First-principles data

MACE-MPA-0 (machine-learned potential) predicts that Ti2HfBa3O9 [Cmm2, orthorhombic] has a G_Hill of 80.67 GPa, a Young's modulus (Voigt–Reuss–Hill average) of 200.6 GPa, a Hill-averaged Poisson ratio of 0.243, a longitudinal sound speed in the polycrystalline material of 6.003 km s⁻¹, a polycrystalline shear wave velocity of 3.497 km s⁻¹ and an elastic Debye temperature θD of 480.0 K.
PET-OMat-S (machine-learned potential) gives SnPb2Se3 [P-3m1, trigonal] a G_Hill of 22.93 GPa, a Young's modulus (Voigt–Reuss–Hill average) of 58.72 GPa, a C11 of 73.80 GPa, a C12 of 23.64 GPa, a C13 of 36.02 GPa and a C33 of 62.08 GPa.
PBE+D3(BJ) gives B2 rubidium fluoride a G_Hill of 14.56 GPa, a Young's modulus (Voigt–Reuss–Hill average) of 37.95 GPa, an energy difference ΔE vs. the rock salt (B1) structure of 75.46 meV atom⁻¹ and a Hill-averaged Poisson ratio of 0.303. Experiment gives RbF (Fm-3m) a Poisson's ratio of 0.276 (298.15 K). Experiment gives RbF (NaCl structure, Fm-3m) a Young's modulus of 33.35 GPa (polycrystal, 298 K, Voigt-Reuss-Hill average of single-crystal constants, from single-crystal elastic constants). Experiment gives RbF (rock salt, Fm-3m) a shear modulus of 12.84 GPa (295 K, Hill average of single-crystal constants, ultrasonic pulse).
PET-OMat-S (machine-learned potential) predicts that AlCuRu [I4mm, tetragonal] has a G_Hill of 52.95 GPa, a Young's modulus (Voigt–Reuss–Hill average) of 143.3 GPa, a C11 of 182.8 GPa, a C12 of 151.5 GPa, a C13 of 148.8 GPa and a C33 of 199.5 GPa.
SevenNet-0 (machine-learned potential) gives Sr3Ba3Rb2 [R3m, rhombohedral] a G_Hill of 5.46 GPa, a Young's modulus (Voigt–Reuss–Hill average) of 14.77 GPa, a C11 of 30.63 GPa, a C12 of 13.55 GPa, a C13 of 8.40 GPa and a C33 of 29.98 GPa.
Tersoff (force field) gives Ge5Si9 [Cm] a G_Hill of 55.15 GPa, a Young's modulus (Voigt–Reuss–Hill average) of 137.2 GPa, a Hill-averaged Poisson ratio of 0.244, a HV (empirical estimate) of 8.327 GPa, a longitudinal sound speed in the polycrystalline material of 6.830 km s⁻¹ and a polycrystalline shear wave velocity of 3.973 km s⁻¹.
SevenNet-l3i5 (machine-learned potential) gives Bi4Cu7Mn [Amm2, orthorhombic] (remark: doubtful: it relaxed to a cell whose proportions differ from the given one's by over 8%) a G_Hill of 15.05 GPa and a Young's modulus (Voigt–Reuss–Hill average) of 42.42 GPa.
MACE-MPA-0+D3(BJ) (machine-learned potential) gives titanium orthosilicate (TiSiO4) [Cmmm, orthorhombic] a G_Hill of 158.1 GPa and a Young's modulus (Voigt–Reuss–Hill average) of 395.0 GPa.
PET-MAD-S 1.6 (machine-learned potential) gives Na2ClF [P4/mmm, tetragonal] a G_Hill of 19.36 GPa, a Young's modulus (Voigt–Reuss–Hill average) of 48.82 GPa, a C11 of 61.44 GPa, a C12 of 26.85 GPa, a C13 of 13.25 GPa and a C33 of 76.50 GPa.
PET-OMat-S (machine-learned potential) predicts that Ni3Pd2PtCo2 [Pmm2, orthorhombic] has a G_Hill of 84.24 GPa, a Young's modulus (Voigt–Reuss–Hill average) of 217.2 GPa, a Hill-averaged Poisson ratio of 0.289, a longitudinal sound speed in the polycrystalline material of 4.973 km s⁻¹, a polycrystalline shear wave velocity of 2.708 km s⁻¹ and an elastic Debye temperature θD of 385.6 K.
PBE gives SnSiO4 [Cmmm, orthorhombic] a G_Hill of 122.3 GPa and a Young's modulus (Voigt–Reuss–Hill average) of 309.9 GPa.
SevenNet-l3i5+D3(BJ) (machine-learned potential) predicts that NaLiSbNbO6 [R3, rhombohedral] has a G_Hill of 81.98 GPa, a Young's modulus (Voigt–Reuss–Hill average) of 206.2 GPa, a C11 of 252.7 GPa, a C12 of 72.65 GPa, a C13 of 98.88 GPa and a C33 of 228.3 GPa.
AM05 predicts that rorisite (CaFCl) has a G_Hill of 28.17 GPa, a Young's modulus (Voigt–Reuss–Hill average) of 72.21 GPa, a C11 of 98.10 GPa, a C12 of 30.13 GPa and a C13 of 43.28 GPa.
PBEsol predicts that cubic zinc monoselenide has a G_Hill of 28.82 GPa, a Young's modulus (Voigt–Reuss–Hill average) of 75.37 GPa, a total energy per atom referenced to the wurtzite (B4) structure of -4.36 meV atom⁻¹, a Hill-averaged Poisson ratio of 0.308 and a longitudinal sound speed in the polycrystalline material of 4.406 km s⁻¹. When it is measured, the shear modulus is 29.1 GPa, the Young's modulus is 70.3 GPa (polycrystal, CVD material), the Poisson's ratio is 0.28 (zinc blende) and the longitudinal speed of sound is 4.37 km/s.
LDA gives alpha-quartz SiO2 [P3221] a G_Hill of 41.75 GPa, a Young's modulus (Voigt–Reuss–Hill average) of 97.93 GPa, a C11 of 88.35 GPa, a C12 of 24.80 GPa and a C13 of 25.58 GPa. In the lab, it shows a shear modulus of 44.3 GPa (295 K, Voigt-Reuss-Hill average of measured elastic constants), a Young's modulus of 76 GPa (quartz, single crystal, whisker, tensile along whisker axis), a C11 of 86.74 GPa (quartz, single crystal, 298 K), a C12 of 7 GPa (α quartz, single crystal, constant electric field) and a C13 of 11.91 GPa (alpha quartz, single crystal).
PET-MAD-S 1.6 (machine-learned potential) gives rock-salt lanthanum monosulphide [Fm-3m, cubic] a G_Hill of 44.22 GPa, a Young's modulus (Voigt–Reuss–Hill average) of 114.4 GPa, a C11 of 197.2 GPa, a C12 of 39.93 GPa, a C44 of 29.48 GPa and a Hill-averaged Poisson ratio of 0.293.
PET-OMat-S (machine-learned potential) gives scandium monobismuthide (ScBi) [Fm-3m, cubic] (on the lattice of ScSb) a G_Hill of 29.76 GPa, a Young's modulus (Voigt–Reuss–Hill average) of 78.83 GPa, a C11 of 171.2 GPa, a C12 of 26.53 GPa and a C44 of 14.81 GPa.
PET-OMAD-S (machine-learned potential) gives filled skutterudite LaRu4As12 [Im-3] a G_Hill of 77.42 GPa, a Young's modulus (Voigt–Reuss–Hill average) of 191.9 GPa, a C11 of 233.3 GPa, a C12 of 67.22 GPa, a C44 of 73.90 GPa and a Hill-averaged Poisson ratio of 0.239.
PET-OMAD-S (machine-learned potential) predicts that Nb3Ag [P2/m] has a G_Hill of 42.10 GPa, a Young's modulus (Voigt–Reuss–Hill average) of 115.5 GPa, a Hill-averaged Poisson ratio of 0.371, a longitudinal sound speed in the polycrystalline material of 4.707 km s⁻¹, a polycrystalline shear wave velocity of 2.130 km s⁻¹ and an elastic Debye temperature θD of 276.5 K.
PBEsol predicts that cubic titanium(IV) carbide (remark: doubtful) has a G_Hill of 188.3 GPa, a Young's modulus (Voigt–Reuss–Hill average) of 457.2 GPa, a Hill-averaged Poisson ratio of 0.214, a longitudinal sound speed in the polycrystalline material of 10.15 km s⁻¹, a polycrystalline shear wave velocity of 6.124 km s⁻¹ and an elastic Debye temperature θD of 938.7 K. When it is measured, the shear modulus is 193 GPa (298 K), the Young's modulus is 430 GPa (rocksalt), the Poisson's ratio is 0.19 (face centered cubic), the longitudinal speed of sound is 10.12 km/s (ceramic, ultrasonic pulse-echo), the transverse speed of sound is 6.1 km/s (ceramic, 96% dense, pulse-echo ultrasonic) and the Debye temperature is 940 K (from elastic constants).
EAM (force field) predicts that Pt [Fm-3m] has a G_Hill of 62.15 GPa, a Young's modulus (Voigt–Reuss–Hill average) of 173.6 GPa, a C11 of 341.9 GPa, a C12 of 250.1 GPa, a C44 of 76.12 GPa and a Hill-averaged Poisson ratio of 0.397. In the lab, it shows a shear modulus of 61 GPa (polycrystal, 291 K, pure, cast), a Young's modulus of 168 GPa (isotropic), a C11 of 346.7 GPa (cubic, single crystal), a C12 of 251 GPa (fcc), a C44 of 77 GPa (extrapolated to 0 K) and a Poisson's ratio of 0.39 (fcc, 293 K).
PET-OMAD-S+D3(BJ) (machine-learned potential) predicts that AlGa2PAs2 [I-4m2, tetragonal] has a G_Hill of 38.14 GPa, a Young's modulus (Voigt–Reuss–Hill average) of 97.99 GPa, a C11 of 136.5 GPa, a C12 of 32.88 GPa, a C13 of 58.82 GPa and a C33 of 108.3 GPa.
PET-OMat-S (machine-learned potential) predicts that PtFe6Mn [Cmmm, orthorhombic] has a G_Hill of 66.95 GPa, a Young's modulus (Voigt–Reuss–Hill average) of 175.9 GPa, a Hill-averaged Poisson ratio of 0.314, a longitudinal sound speed in the polycrystalline material of 4.954 km s⁻¹, a polycrystalline shear wave velocity of 2.579 km s⁻¹ and an elastic Debye temperature θD of 374.6 K.
MACE-MPA-0+D3(BJ) (machine-learned potential) predicts that wurtzite InSb [P63mc] has a G_Hill of 17.65 GPa, a Young's modulus (Voigt–Reuss–Hill average) of 46.73 GPa, a C11 of 68.61 GPa, a C12 of 38.83 GPa, a C13 of 25.10 GPa and a C33 of 81.76 GPa. In experiments on InSb (F-43m), the shear modulus is 23 GPa (isotropic average). In experiments on InSb (zincblende, F-43m), the Young's modulus is 61.9 GPa (isotropic polycrystal average).